First-principles data

Crystal & Space group & Case & Method & Calculated VBM–CBM gap [eV] & experiment \\
\hline
CsI$_{2}$ & C2/m & -1% biaxial strain parallel to (100) & r2SCAN meta-GGA & 1.84 & - \\
Al$_{4}$LaNi$_{2}$Sc & Amm2 & - & HSE06 hybrid DFT & 0.00 & - \\
Al$_{2}$In$_{3}$P$_{5}$ & I-4m2 & - & HSE06 hybrid DFT & 2.08 & Al2In3P5 (alloy, P63mc): band gap 2.23 eV (nanostructure, 300 K, photoluminescence) \\
Hf3RhCu2 & P4/mmm & - & HSE06 hybrid DFT & 0.00 & - \\
In$_{2}$S$_{2}$Se & I4$_{1}$md & - & r2SCAN meta-GGA & 2.15 & - \\
Al$_{5}$C$_{3}$N & P6$_{3}$mc & -3% biaxial strain parallel to (10-10) & HSE06 hybrid DFT & 1.16 & unstrained Al5C3N (alloy, P63/mmc): band gap 2.2 eV \\
MgMoSe$_{4}$ & C2/c & +3% biaxial strain parallel to (010) & HSE06 hybrid DFT & 0.49 & - \\
VPdGeSi & Pmn21 & on the lattice of HfPdGeSi & optB86b-vdW & 0.00 & - \\